Computed values

Calculations on HfZr2GeS8 [C222] with DFT (LDA) yield a computed smallest direct gap of 0.446 eV. Calculations on Ga2SSe2 [C2/m] (with the lattice vectors of Sc2SSe2) with evGW@r²SCAN yield a computed smallest direct gap of 1.505 eV. Calculations on ordered PbS0.2Se0.8 [C2/m] (biaxially strained by +1% in the (001) plane) with MS0 yield a computed smallest direct gap of 0.575 eV. Calculations on I2Br [C2] (+1% uniaxial strain along [100]) with GLLB-SC yield a computed smallest direct gap of 2.453 eV. With MVS, we obtain for Ag3Cd2AsO6 [C2/m] (+1.2% shear strain between [010] and [100]) a computed smallest direct gap of 0.671 eV. Calculations on Bi2AsSe2 [C2/m] (under an applied pressure of 8 GPa) with LC-ωPBE (remark: doubtful) yield a computed smallest direct gap of 3.850 eV. With HSE06@PBE, we obtain for Zn4InAlO7 [P63/mmc] (-2.4% uniaxial strain along [1-100], other dimensions held) a computed smallest direct gap of 3.116 eV. With GW (G0W0@PBE), we obtain for ordered W0.5Mo0.5S0.5Se1.5 [P21/m] a computed smallest direct gap of 1.655 eV. Calculations on Sc2AlGaN4 [Pm] (at 5 GPa) with hybrid DFT (HSE06) yield a computed smallest direct gap of 2.826 eV. With GW (G0W0@r²SCAN), we obtain for BaWO4 [I41/amd] a computed smallest direct gap of 7.140 eV. Calculations on COTe [R3m] with HSE06+D3 yield a computed smallest direct gap of 4.149 eV. With GW (G0W0@r²SCAN), we obtain for Nb2MgO6 [P-31m] a computed smallest direct gap of 4.975 eV. Experiment gives Nb2MgO6 (Pbcn) an optical gap of 4.2 eV (single crystal, 15 K, optical absorption edge).